{"compound": "chalcopyrite AgAlTe₂", "method": "r²SCAN", "theoretical band gap [eV]": 1.69, "lab value": "band gap = 2.27 eV (300 K, room-temperature measurement quoted from Tell et al.)"}
{"compound": "Pr2Ti3O8Cl2", "space_group": "Pbcn", "method": "HSE", "remark": "4f levels left out", "theoretical band gap [eV]": 4.71}
{"compound": "Sc₂Mn₃Al₉", "space_group": "Cmcm", "method": "r²SCAN", "theoretical band gap [eV]": 0.00}
{"compound": "Cs₂CdZn₅O₇", "space_group": "Pmn2₁", "method": "HSE", "theoretical band gap [eV]": 2.34}
{"compound": "Sc₃Hf₄NbN₈", "space_group": "P4/mmm", "method": "DFT-LDA", "theoretical band gap [eV]": 0.00}
{"compound": "LiTa₅O₁₃", "space_group": "Pmc2₁", "method": "evGW0", "theoretical band gap [eV]": 4.38}
{"compound": "Al₃O₄(OH)", "space_group": "P1", "method": "DD-r2SCANH", "theoretical band gap [eV]": 9.37}
{"compound": "orthorhombic KSCN", "method": "HSE", "theoretical band gap [eV]": 5.25}
{"compound": "NaZrTi₄NbSi₁₀As₂", "space_group": "Amm2", "method": "GGA-PBEsol", "theoretical band gap [eV]": 0.00}
{"compound": "CdZn₃S₄", "space_group": "R3m", "method": "HSE", "theoretical band gap [eV]": 2.71, "lab value": "Cd0.25Zn0.75S (alloy, P63mc): band gap = 3.2 eV (film, optical absorption)"}
{"compound": "AgTa2F12", "space_group": "P-1", "method": "r2SCAN+D4", "theoretical band gap [eV]": 1.32}
{"compound": "Bi₃Ga₅O₁₂", "space_group": "Ia3̄d", "method": "HSE", "theoretical band gap [eV]": 4.44}
{"compound": "chalcopyrite BeSiAs2", "space_group": "I-42d", "method": "DD-RSH-CAM with spin-orbit coupling", "theoretical band gap [eV]": 1.57}
{"compound": "YRuSi", "space_group": "Pnma", "method": "r²SCAN", "theoretical band gap [eV]": 0.00}
{"compound": "In₂WO₄", "space_group": "P2₁2₁2₁", "method": "r2SCAN+rVV10", "theoretical band gap [eV]": 2.26}
{"compound": "CuPS", "space_group": "Pbcn", "method": "r²SCAN", "theoretical band gap [eV]": 0.91}
{"compound": "Bi₁₆NiTi₁₅O₅₆", "space_group": "C2", "method": "HSE", "theoretical band gap [eV]": 2.11}
{"compound": "CuAlBr4", "space_group": "Pnma", "method": "HSE", "theoretical band gap [eV]": 3.98, "lab value": "CuAlBr4 (P-42c): optical gap = 4.39 eV (powder, diffuse reflectance onset)"}
{"compound": "Zn₃SnPN₅", "space_group": "P2₁", "method": "r2SCAN+rVV10", "theoretical band gap [eV]": 1.83}
{"compound": "Ca₆FeCr₅O₂₄", "space_group": "I4̄m2", "method": "r2SCAN+U", "theoretical band gap [eV]": 1.88}
{"compound": "SrCaZrTiN4", "space_group": "P4mm", "method": "HSEsol", "theoretical band gap [eV]": 1.96}
{"compound": "chalcopyrite LiInSe₂", "method": "HSE", "theoretical band gap [eV]": 2.57, "lab value": "LiInSe2 (Pna21): band gap = 2.86 eV"}
{"compound": "NaSbTe3O12·H2O", "space_group": "P1", "method": "HSE", "theoretical band gap [eV]": 2.08}
{"compound": "LiHfPtGa", "space_group": "F4̄3m", "method": "r2SCAN+rVV10", "theoretical band gap [eV]": 1.58}